Simulation summary

[DFT-r2SCAN] TiCo2Al [P4/mmm], +3% biaxial strain in the (110) plane: DOS near EF (about ±0.2 eV) = 0.308 states/eV per atom, mean Fermi velocity ⟨vF⟩ = 4.561 10⁵ m/s, spin polarisation in the vicinity of the Fermi level = 94.25 %, maximum atom-resolved spin moment = 0.936 μ_B; vs measured: unstrained TiCo2Al (Fm-3m): ordered moment 0.35 μB (for Co)
[DFT-PBEsol] ScGaO3 [C2/m]: volume per atom = 11 Å³ per atom
[PET-MAD-S 1.6 (machine-learned potential)] LuNi2Si2 [I4/mmm], -3% (001) biaxial strain: E_strained − E_unstrained = 16.48 meV/atom, mean in-plane normal stress in the tension-positive convention = -6.374 GPa
[PBE0@PBE] wurtzite SiC, -0.5% (0001) biaxial strain: theoretical Eg (direct) = 5.767 eV; vs measured: unstrained SiC (cubic, F-43m): smallest direct gap 6.0 eV (300 K)
[HSE06@PBE] Ba3SrNb2O9 [P63/mmc], P = 4 GPa: theoretical band gap = 5.2 eV
[PBE0] Hg4SSe2Te [P3m1], keeping the Cd4SSe2Te lattice (remark: doubtful: the k-mesh, or the interpolation on it, may be too coarse): theoretical Eg (direct) = 0.709 eV
[DFT (LDA)] ordered Sn0.5Ge0.5Se2 [P-3m1], uniaxial strain ε = +2.4% along [0001]: volume per atom = 23 Å³ per atom
[GFN1-xTB (tight binding)] SnSi5 [I-4m2], keeping the GeSi5 lattice: elastic modulus C44 = 34.41 GPa
[DFT-PBEsol] ordered NiGe0.5Si0.5 [Pmc21]: heat of formation = -0.5 eV atom⁻¹
[DFT-PBE] alpha-Ga4GeO8, P = 6 GPa: hole eff. mass (directional harmonic avg.) = 3.313 mₑ
[optB88-vdW] WTaSeTe3 [Pm]: volume per atom = 26 Å³ per atom
[DFT-PBE] delta2-MoN, -0.8% (11-20) biaxial strain: DOS near EF (about ±0.2 eV) = 0.453 states/eV per atom, mean Fermi velocity ⟨vF⟩ = 7.096 10⁵ m/s
[PET-OMAD-S (machine-learned potential)] ZrAg5Sn2 [Pmm2], -1% biaxial strain in the (100) plane (remark: doubtful: it relaxed to a cell whose proportions differ from the given one's by over 8%): E_strained − E_unstrained = 1.551 meV/atom, mean in-plane normal stress in the tension-positive convention = -1.371 GPa
[DFT-r2SCAN] ZnCl2, two-dimensional (2D) nanosheet: theoretical band gap = 5.4 eV
[MACE-MPA-0 (machine-learned potential)] Ti4C3 [R3m], uniaxial strain ε = +1% along [0001]: E_strained − E_unstrained = 0.924 meV/atom, uniaxial stress σ (positive in tension) = 2.510 GPa
[r²SCAN+rVV10] AlBNSb [Cm]: volume per atom = 16 Å³ per atom
[rVV10] AlB3N4 [C2/m], +0.5% (001) biaxial strain: volume per atom = 9 Å³ per atom
[DFT-PBEsol] Mo4AlS8 [F-43m]: net spin moment = 0.0 Bohr magnetons per atom
[LDA (VWN)] Mn2FeCo [P4/mmm], uniaxial strain ε = -2% along [001]: net spin moment = 1.7 Bohr magnetons per atom
[DFT-PBEsol] NbWO4 [Cmmm], +1.6% uniaxial strain along [010]: a-axis length = 6.986 angstrom, lattice constant b = 7.156 angstrom, unit cell dimension c = 2.748 angstrom, ρ = 8.238 g/cm3, average distance from each atom to its closest neighbor = 2.004 angstrom, smallest first-neighbour distance of niobium = 2.058 angstrom
[PET-OMAD-S (machine-learned potential)] delafossite CuRhO2 [R-3m], -1.6% uniaxial strain along [1-100]: volume per atom = 11 Å³ per atom; vs measured: unstrained CuRhO2 (R-3m): volume 11.71 Å³/atom (diffraction)
[SevenNet-0 (machine-learned potential)] Cs2Sc2SO3 [R-3m]: elastic modulus C44 = 8.34 GPa, Poisson's ratio (Voigt–Reuss–Hill average) = 0.405, polycrystalline longitudinal elastic wave velocity vl = 4.261 km/s, vt (polycrystal) = 1.704 km/s, ΘD (elastic) = 190.2 K
[DFT-PBEsol] FePtNi [P3m1], +1.6% biaxial strain in (11-20), no Poisson relaxation: average distance from each atom to its closest neighbor = 2.532 angstrom, smallest first-neighbour distance of nickel = 2.478 angstrom, maximum first-shell bond length around nickel = 2.708 angstrom
[SCAN] LaGeAlTiO6 [F-43m]: electron band mass = 0.43 mₑ
[DFT (LDA)] Al2NP [P3m1]: min. optical phonon freq. at Γ (imag. as negative) = 144.9 1/cm
[PBE+D3(BJ)] TlGaSeTe [R3m]: a-axis length = 4.084 angstrom, unit cell dimension c = 24.55 angstrom, ρ = 6.755 g/cm3, average distance from each atom to its closest neighbor = 2.659 angstrom, smallest first-neighbour distance of gallium = 2.573 angstrom, maximum first-shell bond length around gallium = 2.631 angstrom
[PET-MAD-S 1.6 (machine-learned potential)] CdCl2, two-dimensional (2D) nanosheet: average in-plane Young's modulus of the sheet = 27.41 N/m
[DFT-PBE] AlIn3PAs3 [Pm], P = 1.5 GPa (remark: doubtful): hole eff. mass (directional harmonic avg.) = 0.074 mₑ
[MACE-MPA-0+D3(BJ) (machine-learned potential)] MgLu2S4 [I-42d]: heat of formation = -2.0 eV atom⁻¹
[GFN1-xTB (tight binding)] Ge8Si7C [Cm], P = 4 GPa: theoretical band gap = 0.0 eV
[DFT-r2SCAN] AgInSn2 [P-6m2] (remark: doubtful): maximum first-shell bond length around indium = 3.226 angstrom
[DFT-PBE] tetragonal LLTO (LaLiTi2O6): heat of formation = -3.0 eV atom⁻¹